Experiment gives ZrSi2 (Cmcm) a volume of 16.79 Å³/atom (diffraction) and a density of 4880 kg/m³ (orthorhombic). We ran r2SCAN on C49 zirconium disilicide and found that its zero-point volume expansion is 0.53 % of volume, its V(300 K) is 16.92 Å3/atom, its density at room temperature is 4.82 g/cm³, its bulk modulus K0 in the static approximation is 127 GPa, its K(T = 0 K) is 125 GPa and its K(T = 300 K) is 123 GPa. We ran r2SCAN on Ta3SiC [Cmcm] and found that its zero-point volume expansion is 0.38 % of volume, its V(300 K) is 14.26 Å3/atom, its density at room temperature is 13.57 g/cm³, its bulk modulus K0 in the static approximation is 252 GPa, its K(T = 0 K) is 249 GPa and its K(T = 300 K) is 246 GPa.